DFT results

Crystal; Symmetry; Case; Theory; Remark; Highest zone-center phonon [cm-1]; expt.
rhombohedral KB2NbO6; R-3; -; SevenNet-l3i5 (machine-learned potential); without LO-TO splitting; 1174; -
cubic ordered Hf0.5Ti0.5Mn2; F-43m; -; PET-OMat-S (machine-learned potential); without LO-TO splitting; 341; -
tetragonal SrAg2GaS4; I-42m; -; DFT-PBEsol; without LO-TO splitting; 343; -
PbAl4Sb4S; R3m; -; PET-OMat-S (machine-learned potential); without LO-TO splitting; 399; -
monoclinic BSH; P21/m; lattice fixed to that of BSF; vdW-DF3-opt1; without LO-TO splitting; 2537; -
tetragonal V2Mn3Al; P4/mmm; -; DFT-PBEsol; without LO-TO splitting; 349; -
tetragonal NaZn2GaO4; I-42m; biaxially strained by +1% in the (110) plane; DFT-PBEsol; without LO-TO splitting; 626; -
Zr2As; I4/mmm; at 4 GPa; SevenNet-l3i5 (machine-learned potential); without LO-TO splitting; 259; -
monoclinic HfNb3S8; C2/m; -; r2SCAN+D3(BJ); without LO-TO splitting; 383; -
cubic VRhSb; F-43m; at p = 2.5 GPa; hybrid DFT (HSE06); "doubtful: the cells may be in different spin or electronic states, so their differences needn't come from the stated change; without LO-TO splitting"; 200; -
triclinic ZnGa2STe2Se; P1; (100) plane strained biaxially by +1.6%, remaining dimensions unchanged; DFT (r2SCAN); without LO-TO splitting; 308; -
Rb2Ca2SbBi; P4mm; -; r2SCAN+D4; without LO-TO splitting; 196; -
orthorhombic Hf2NbIrO8; Cmm2; -; DFT (r2SCAN); without LO-TO splitting; 790; -
orthorhombic magnesium aluminate; Cmcm; -; r2SCAN+D3(BJ)-ATM; without LO-TO splitting; 814; MgAl2O4 (cubic spinel, Fd-3m): highest zone-centre phonon 768 cm⁻¹ (single crystal, confocal Raman)
tetragonal KAuSe2; P4/mbm; -; BEEF-vdW; without LO-TO splitting; 207; highest zone-centre phonon 231 cm⁻¹ (far-infrared absorption)
monoclinic KTiO3; C2/m; lattice fixed to that of KHfO3; MACE-MPA-0 (machine-learned potential); without LO-TO splitting; 856; -
monoclinic TiHfTaGe6; P2; at p = 1.5 GPa; DFT-PBEsol; without LO-TO splitting; 283; -
Na2HgSiS4; I-42m; -1.5% uniaxial strain along [110]; DFT (r2SCAN); without LO-TO splitting; 534; -
tetragonal ordered In0.75Al0.25P; I-42m; (100) plane strained biaxially by -2.4%, remaining dimensions unchanged; DFT (r2SCAN); without LO-TO splitting; 446; -
AlB3As4; R3m; -; PET-MAD-S 1.6 (machine-learned potential); without LO-TO splitting; 671; -
rhombohedral RbRhS2; R-3m; -; DFT (r2SCAN); without LO-TO splitting; 325; -
Mg4TaNbN6; Cm; at 2.5 GPa; DFT-PBEsol; without LO-TO splitting; 817; -
C15 NbCo2; Fd-3m; biaxially strained by +2% in the (001) plane; DFT-PBEsol; without LO-TO splitting; 352; -
monoclinic Ag3NbS2TeSe; Cm; -; DFT (r2SCAN); without LO-TO splitting; 392; -
Ti3TaC; Pm-3m; -; SevenNet-l3i5 (machine-learned potential); without LO-TO splitting; 522; -
tetragonal SrTiPt2Ga; I-4m2; biaxially strained by -1.5% in the (001) plane; PET-OMAD-S (machine-learned potential); without LO-TO splitting; 249; -
orthorhombic W2Co3Al; Cmmm; biaxially strained by -3.6% in the (001) plane; DFT (r2SCAN); without LO-TO splitting; 462; -
beta-cristobalite silica; I-42d; [110]–[001] shear strain: +3%; Tersoff (force field); without LO-TO splitting; 1233; unstrained SiO2 (rutile (stishovite), P42/mnm): highest zone-centre phonon 967 cm⁻¹ (Raman scattering)
orthorhombic silicon carbide; I212121; -; DFT (r2SCAN); without LO-TO splitting; 834; SiC (3-layer polytype, F-43m): highest zone-centre phonon 795 cm⁻¹ (Raman)
tetragonal V2Sn; I4/mmm; -; PET-OMat-S (machine-learned potential); without LO-TO splitting; 275; -
monoclinic KAgAsCl6; C2; -; DFT-PBEsol; without LO-TO splitting; 285; -
rhombohedral Ag3SeF; R3; lattice fixed to that of Ag3SF; DFT-PBEsol; without LO-TO splitting; 298; -